DFT results

| crystal | symmetry | case | theory | remark | volume per atom [Å³/atom] | experimental value |
|---|---|---|---|---|---|---|
| Na4AgI5 | R-3m | - | HSE06 | - | 33.0 | - |
| ZrTi4Ir | C2/m | +0.75% (001) biaxial strain | r2SCAN | - | 17.4 | - |
| Te2SeSO8 | Cm | uniaxially strained by +0.5% along [010] | r2SCAN | - | 15.3 | - |
| Fe4PtNi | Cmmm | +0.8% (001) biaxial strain | PBEsol | - | 11.9 | - |
| rhombohedral dichromium triselenide | R-3 | - | PBEsol | - | 19.3 | volume = 19.49 Å³/atom (diffraction) |
| alpha-cristobalite GeO2 | P41212 | -0.8% uniaxial strain along [110] | r2SCAN | - | 14.7 | unstrained GeO2 (P42/mnm): volume = 9.21 Å³/atom (diffraction) |
| MgCrMn2B4 | Pmmm | - | SevenNet-0 (machine-learned potential) | - | 8.8 | - |
| ZnPbSi4N2 | P-6m2 | - | rVV10 | - | 17.1 | - |
| Ti4CoNi8Al3 | P4/mmm | at 8 gigapascals | HSEsol | doubtful | 11.7 | - |
| BaNbS3 | Pm-3m | +0.5% biaxial strain in the (001) plane | r2SCAN+SOC | - | 23.4 | - |
| Ag2Sb2MnTe6 | C2/m | - | r2SCAN | - | 28.9 | - |
| In3GaAs4 | Amm2 | +3% (001) biaxial strain | r2SCAN | - | 29.4 | - |
| La2Ni3 | Cmce | uniaxially strained by -1% along [001] | PBEsol | - | 18.3 | unstrained La2Ni3 (Cmce): volume = 19.68 Å³/atom (diffraction) |
| Sc2Se | P63mc | - | SevenNet-l3i5 (machine-learned potential) | - | 22.4 | - |
| BaAuGa2 | Cmcm | - | HSE12s | - | 25.2 | - |
| molybdenum mononitride | Pnma | - | MACE-MPA-0 (machine-learned potential) | - | 10.0 | MoN (P63mc): volume = 10.01 Å³/atom (diffraction) |